First-principles data

DyNaSe2 (space group R-3m, #166), (11-20) slab, 4.1 Å thick film / PBEsol+SOC / largest spin moment on one atom 4.672 μB / largest orbital moment on one atom, in size 2.633 μB
CoC4N2H4Cl2 (space group Cmmm, #65) / r2SCAN meta-GGA / largest spin moment on one atom 2.594 μB
orthorhombic CuGeO3 (space group Pmma), sheet, 2 layers / HSE03 (remark: not the ground state) / largest spin moment on one atom 0.739 μB
CrInCs2I6 (space group Fm-3m, #225), (110) slab, 12.5 Å thick film / GGA-PBEsol (remark: not the ground state) / largest spin moment on one atom 3.135 μB
Pb2FeBiO6 (space group C2/m), (010) surface, 5.7 Å film / r2SCAN+rVV10 (remark: not the ground state) / largest spin moment on one atom 2.101 μB
CrKSeTe (space group R3m, #160), (11-20) slab, 7.9 Å thick film / HSE06 hybrid DFT / largest spin moment on one atom 3.405 μB
Cr2MgTe4 (space group I4_1/amd, #141) / vdW-DF2 / largest spin moment on one atom 2.935 μB
RuLaBa2O6 (space group P-1, #2) / r2SCAN-L (remark: not the ground state) / largest spin moment on one atom 2.010 μB [observed: ordered moment 1.96 μB (powder, for Ru, neutron diffraction)]
CrLiRb2Br6 (space group P-3m1, #164), (10-10) slab, 12.6 Å thick film / MS1 / largest spin moment on one atom 2.958 μB
iron(III) phosphate (space group C222_1, #20) / vdW-DF2 (remark: not the ground state) / largest spin moment on one atom 3.940 μB [observed: FePO4 (Pnma): ordered moment 4.15 μB (for Fe, at 2 K, by neutron diffraction, on a powder)]
BaRuPtO6 (space group P312), (11-20) surface, 5.3 Å film / r2SCAN meta-GGA / largest spin moment on one atom 0.823 μB
NiMgO2 (space group Pmmm, #47) / SOGGA11 / largest spin moment on one atom 1.295 μB
CrPd14Te (space group P4/mmm), neutral Te-on-Pd antisite (site 3 of 5), 32-atom cell / HISS / largest spin moment on one atom 3.699 μB
CaB2S4 (space group Cc), neutral B vacancy (3-fold site), 42-atom cell / r2SCAN meta-GGA (remark: doubtful: the result may have an error that comes from the set-up or the analysis) / largest spin moment on one atom 0.268 μB
MoNiF6 (space group R-3, #148), neutral Mo-on-Ni antisite (Mo(Ni)), supercell size: 32 atoms / GGA-PBEsol (remark: doubtful: the result may have an error that comes from the set-up or the analysis) / largest spin moment on one atom 1.756 μB
InRuBa2O6 (space group Fm-3m, #225) / WC (remark: not the ground state) / largest spin moment on one atom 1.834 μB
americium oxychloride (space group P4/nmm, #129), (100) slab, 5.9 Å thick film / HSEsol / largest spin moment on one atom 5.407 μB
chromium thiophosphate (space group C2/m, #12), atomically thin sheet, 2 monolayers / rev-vdW-DF2 / largest spin moment on one atom 2.777 μB
MnRb2F5 (space group P4/mmm, #123) / B3PW91 (remark: not the ground state) / largest spin moment on one atom 3.747 μB [observed: ordered moment 3.3 μB (for Mn, give or take 0.1, by neutron diffraction, on a powder)]
orthorhombic gadolinium chromite / GGA-PBEsol (remark: not the ground state) / largest spin moment on one atom 6.877 μB
VHfO4 (space group P2/c, #13) / r2SCAN meta-GGA / largest spin moment on one atom 0.833 μB
InTbS2 (space group C2/m, #12) / HSE06 hybrid DFT / largest spin moment on one atom 5.905 μB
VZr2Se6 (space group R-3, #148), atomically thin sheet, 2 monolayers / HISS / largest spin moment on one atom 1.204 μB
Os2PuSi2 (space group I4/mmm, #139), (100) slab, 4.1 Å thick film / DFT-LDA (remark: doubtful: the result may have an error that comes from the set-up or the analysis) / largest spin moment on one atom 4.461 μB